Simulation summary

At the DFT-PBE level, InAl2As2Sb (space group I-4m2) shows a volume of 28 Å³/atom. In experiments on Li3Sb (Fm-3m) at ambient pressure, the volume is 17.64 Å³/atom (diffraction). At the DFT-PBEsol level, Li3Sb (space group Fm-3m) (at 4.5 GPa) shows a volume of 15 Å³/atom. According to DFT-PBEsol, half-Heusler TiPtGe (space group F-43m) has a volume of 17 Å³/atom. Measurements on LaS (Fm-3m) find a volume of 24.24 Å³/atom (diffraction). According to PBE+D3(BJ), B1 lanthanum monosulfide has a volume of 25 Å³/atom. When GaAs (F-43m) is measured, the volume is 22.59 Å³/atom (diffraction). According to DFT (LDA), gallium arsenide has a volume of 22 Å³/atom. Measurements on unstrained YB2 (P6/mmm) find a volume of 11.98 Å³/atom (diffraction). According to DFT-PBEsol, AlB2-type yttrium diboride (uniaxially strained by -1% along [11-20]) has a volume of 12 Å³/atom. According to DFT-PBEsol, rock-salt SrTe (space group Fm-3m) has a volume of 36 Å³/atom. According to SevenNet-l3i5 (machine-learned potential), NbVN2 (space group P-6m2) has a volume of 10 Å³/atom. Experiment gives NbC (Fm-3m) at ambient pressure a volume of 11.16 Å³/atom (diffraction). At the MEAM (force field) level, rock-salt niobium carbide (space group Fm-3m) (under 2.5 GPa pressure) shows a volume of 12 Å³/atom. At the DFT-PBEsol level, CaNi$_{2}$Si$_{2}$ (space group I4/mmm) shows a volume of 15 Å³/atom. When SrSe (Fm-3m) is measured, the volume is 30.23 Å³/atom (diffraction). At the DFT-PBEsol level, rock-salt SrSe (space group Fm-3m) shows a volume of 30 Å³/atom. Experiment gives RhIn (Pm-3m) a volume of 16.32 Å³/atom (diffraction). According to DFT-PBEsol, CsCl-type RhIn (space group Pm-3m) has a volume of 16 Å³/atom. According to DFT (LDA), C11b HfPd$_{2}$ has a volume of 16 Å³/atom. When unstrained Ta (Im-3m) is measured, the volume is 18.01 Å³/atom (diffraction). At the DFT-PBE level, α-tantalum ((001) plane strained biaxially by +1.5%) shows a volume of 18 Å³/atom. At the PET-OMat-S (machine-learned potential) level, rock-salt magnesium selenide (space group Fm-3m) shows a volume of 21 Å³/atom. According to DFT (LDA), Sc$_{3}$ZnC (space group Pm-3m) has a volume of 17 Å³/atom. Measurements on BaF2 (Fm-3m) find a volume of 19.86 Å³/atom (diffraction). According to PET-OMat-S (machine-learned potential), cubic barium fluoride (space group Fm-3m) has a volume of 21 Å³/atom. Experiment gives ZnTe (F-43m) at ambient pressure a volume of 28.08 Å³/atom (diffraction). At the PET-MAD-S 1.6 (machine-learned potential) level, zinc telluride (under 1 GPa pressure) shows a volume of 28 Å³/atom. At the DFT-PBEsol level, ordered Cs$_{0.5}$Rb$_{0.5}$I (space group P4/mmm) shows a volume of 53 Å³/atom. In experiments on KF (Fm-3m) at ambient pressure, the volume is 19.11 Å³/atom (diffraction). According to AM05, potassium fluoride (space group Fm-3m) (under 5 GPa pressure) has a volume of 17 Å³/atom. As measured, unstrained BP (F-43m) has a volume of 11.68 Å³/atom (diffraction). According to DFT-PBEsol, zinc-blende boron phosphide (uniaxially strained by +1% along [111]) has a volume of 12 Å³/atom. At the GFN1-xTB (tight binding) level, ordered InAs$_{0.75}$Sb$_{0.25}$ (space group I-42m) shows a volume of 30 Å³/atom. At the MACE-MPA-0 (machine-learned potential) level, rhodium dioxide (space group P4$_{2}$/mnm) (under 3 GPa pressure) shows a volume of 11 Å³/atom. According to DFT-r2SCAN, Ba$_{2}$BeN$_{2}$ (space group I4/mmm) has a volume of 20 Å³/atom.